hybrid DFT (HSE06) gives CoS₂O₆F₂ in P3̄, No. 147 a calculated band gap E_g of 4.92 eV.

hybrid DFT (HSE06) gives the (010) face of intermetallic MgZrNi₂ in Amm2, No. 38 (6.7 Å thick layer) a calculated band gap E_g of 0.00 eV.

DFT (r2SCAN) gives the (11-20) surface of Mg3Y4Bi in R-3m (8.0 Å film) a calculated band gap E_g of 0.00 eV.

MS-PBEl predicts that the (101̄0) face of intermetallic MgHfSn₂ in R3̄m, No. 166 (5.7 Å thick layer) has a calculated band gap E_g of 0.00 eV.

DFT (PBEsol) predicts that a (112̄0)-cut slab of potassium platinum fluoride KPtF₆ (about 7 Å thick, with hydrogen in place of the outermost fluorine) has a calculated band gap E_g of 0.00 eV.

DFT (PBEsol) gives the (001) face of rhenium chromium oxide ReCr₂O₆ in P4₂/mnm, No. 136 (9.0 Å thick layer) a calculated band gap E_g of 0.00 eV.

hybrid DFT (HSE06) predicts that the (110) face of half-Heusler RuZrSb (6.6 Å thick layer) has a calculated band gap E_g of 0.00 eV.

HSEsol predicts that Ba2InPbP in P21/m has a calculated band gap E_g of 0.18 eV.

DFT (r2SCAN) gives the (0001) surface of TaW2Mo2 in R-3m (9.1 Å film) a calculated band gap E_g of 0.00 eV.

HISS predicts that the (112̄0) face of CsIF₆ in R3̄, No. 148 (16.2 Å thick layer) has a calculated band gap E_g of 6.20 eV.

hybrid DFT (HSE06) predicts that the (101) face of barium copper bismuth oxide Ba₂Cu₃BiO₆ in P4/mmm, No. 123 (11.0 Å thick layer) has a calculated band gap E_g of 0.00 eV.

hybrid DFT (HSE06) gives La₆As₂SbBi₃ in C2/m, No. 12 a calculated band gap E_g of 0.00 eV.

hybrid DFT (HSE06) predicts that the (100) face of Ge₉C in Imm2, No. 44 (7.7 Å thick layer) has a calculated band gap E_g of 0.38 eV.

HISS gives Zr3Ir2PdAl3 in P-62m a calculated band gap E_g of 0.00 eV.

r2SCAN+SOC gives the hafnium zinc aluminum nitride Hf₄ZnAlN₂ in P6̄m2, No. 187 a calculated band gap E_g of 0.00 eV.

DFT (PBEsol) gives Rb6Tl3As2P in C2 a calculated band gap E_g of 0.28 eV.

DFT (PBEsol) predicts that the (112̄0) face of francium niobium fluoride FrNbF₆ in R3̄, No. 148 (12.2 Å thick layer) has a calculated band gap E_g of 5.47 eV.

DFT (PBEsol) predicts that the (001) face of rhodium molybdenum oxide Rh₂MoO₆ in P4₂/mnm, No. 136 (9.0 Å thick layer) has a calculated band gap E_g of 0.00 eV.

B1WC gives BaNaBO₃ in C2/m, No. 12 a calculated band gap E_g of 5.33 eV.

hybrid DFT (HSE06) predicts that the (110) surface of Ta8Cr in I4/mmm (6.9 Å film) has a calculated band gap E_g of 0.00 eV.

HSE03 gives the (100) face of intermetallic Zr₄TiIn₃ in I4/mmm, No. 139 (6.5 Å thick layer) a calculated band gap E_g of 0.00 eV.

hybrid DFT (HSE06) gives the cadmium mercury zinc selenide CdHg₂Zn₂Se₅ in I4̄m2, No. 119 a calculated band gap E_g of 0.92 eV.

r2SCAN+SOC gives the (110) face of intermetallic RhZn in Pm3̄m, No. 221 (10.5 Å thick layer) a calculated band gap E_g of 0.00 eV.

DFT-LDA predicts that La₂SbO₂ in I4/mmm, No. 139 has a calculated band gap E_g of 0.00 eV. As measured, La2SbO2 (anti-ThCr2Si2 type tetragonal, I4/mmm) has a band gap of 0.17 eV (film, optical absorption).